Task: estimate the MACE-MPA-0 (machine-learned potential) result for MnGaAl2 [I4/mmm].
Answer: volume per atom 14 Å³/atom

Task: estimate the GGA-PBEsol result for ε-Ni$_3$N.
Answer: volume per atom 10 Å³/atom

Task: estimate the TPSS result for tetragonal TaW$_2$Mo$_5$ [P4/mmm, #123].
Answer: volume per atom 16 Å³/atom

Q: What does GGA-PBEsol give for Cu6TaVTe8 [P-4m2] (+2% biaxial strain in the (110) plane)?
A: The volume per atom is 25 Å³/atom.

Q: What does GGA-PBEsol give for rhombohedral Ag$_3$Cu$_2$NiSn$_2$ [R3m, #160] (at a pressure of 8 GPa)?
A: The volume per atom is 15 Å³/atom.

Task: estimate the HSE06 hybrid DFT result for CsCl-type RuGa (-0.75% biaxial strain parallel to (001)).
Answer: volume per atom 13 Å³/atom
Measurements on unstrained RuGa (Pm-3m) find a volume of 13.64 Å³/atom (diffraction).

Q: What does GGA-PBEsol give for Mg2Cd3Se4Te [Imm2]?
A: The volume per atom is 29 Å³/atom.

Q: What does GGA-PBEsol give for hexagonal Au$_2$Mg [P6$_3$/mmc, #194]?
A: The volume per atom is 17 Å³/atom.

Task: estimate the r²SCAN+D3(BJ) result for Pd3TaTeSe7 [Pm] (-1.2% uniaxial strain along [001]).
Answer: volume per atom 22 Å³/atom

Q: What does GGA-PBEsol give for hexagonal BaAgBi [P6$_3$/mmc, #194]?
A: The volume per atom is 32 Å³/atom.
In experiments on it, the volume is 32.17 Å³/atom (293 K, diffraction).

Task: estimate the r2SCAN meta-GGA result for NiCuAl2 [P4/mmm].
Answer: volume per atom 12 Å³/atom

Task: estimate the PET-OMat-S (machine-learned potential) result for D019 Ni$_3$Sn (at a pressure of 2 GPa).
Answer: volume per atom 13 Å³/atom
In experiments on Ni3Sn (P63/mmc) at ambient pressure, the volume is 12.89 Å³/atom (diffraction).

Task: estimate the GGA-PBEsol result for tetragonal FeGe$_2$ [P4/mmm, #123] (↑↓↑↓ spin stacking of (001) planes).
Answer: volume per atom 14 Å³/atom

Task: estimate the GGA-PBEsol result for tetragonal Ti$_4$N$_2$O$_5$ [I4cm, #108].
Answer: volume per atom 10 Å³/atom

Q: What does r²SCAN+D3(BJ) give for orthorhombic CO$_2$ [Pbcn, #60] (at a pressure of 1.5 GPa)?
A: The volume per atom is 12 Å³/atom.
Experimentally, CO2 (Pa-3) at ambient pressure has a volume of 14.82 Å³/atom (150 K, diffraction).

Task: estimate the r²SCAN+D3(BJ) result for C20H12I2N4O4 [Cc].
Answer: volume per atom 12 Å³/atom

Task: estimate the GGA-PBEsol result for triclinic CuGeSiP$_3$ [P1, #1] (Cm ordering, 71% unlike pairs).
Answer: volume per atom 18 Å³/atom

Q: What does SevenNet-0 (machine-learned potential) give for Cs2RbRhO6 [Fm-3m] (+2% biaxial strain in the (001) plane)?
A: The volume per atom is 22 Å³/atom.

Task: estimate the r²SCAN+D3(BJ)-ATM result for CCl3F3Si [C2/m] (+1.6% uniaxial strain along [100]).
Answer: volume per atom 21 Å³/atom
Experimentally, unstrained CCl3F3Si (C2/m) has a volume of 21.24 Å³/atom (diffraction).

Task: estimate the GGA-PBEsol result for monoclinic YAgAl [C2/m, #12].
Answer: volume per atom 21 Å³/atom

Task: estimate the HSE06 hybrid DFT result for monoclinic Ca$_2$V$_3$O$_8$ [C2/m, #12] (+0.75% biaxial strain parallel to (001)).
Answer: volume per atom 12 Å³/atom

Q: What does BEEF-vdW give for W2SSeTe2 [P3m1]?
A: The volume per atom is 24 Å³/atom.

Q: What does r2SCAN meta-GGA give for tetragonal Fr$_2$NiH$_4$ [I4/mmm, #139] (at a pressure of 1.5 GPa)?
A: The volume per atom is 22 Å³/atom.

Task: estimate the HSE06 hybrid DFT result for trigonal Pb$_3$SnCd$_2$Te$_6$ [P$\bar{3}$m1, #164] (P$\bar{3}$m1 ordering, 0% unlike pairs).
Answer: volume per atom 32 Å³/atom